Crystal	Space group	Case	lab value	Theory	Result
BiSbTe3	R3m	sheet, 2 layers	-	PBE+D3(BJ)	conduction-band effective mass 0.09 m₀
cubic caesium aluminate	Fd-3m	neutral O vacancy, periodic cell with 32 atoms	-	DFT (LDA)	calculated largest energy gap near the Fermi level 2.712 eV; calculated occupied-unoccupied gap 2.712 eV
orthorhombic germanium monoselenide	-	2D sheet, layer count 3	GeSe (Pnma): electron affinity = 4.27 eV (ionisation energy less the band gap)	DFT-PBE	E_vac − E_CBM 3.61 eV
WMoTe4	Pmma	sheet, 1 layer	-	vdW-DF2	conduction-band effective mass 0.49 m₀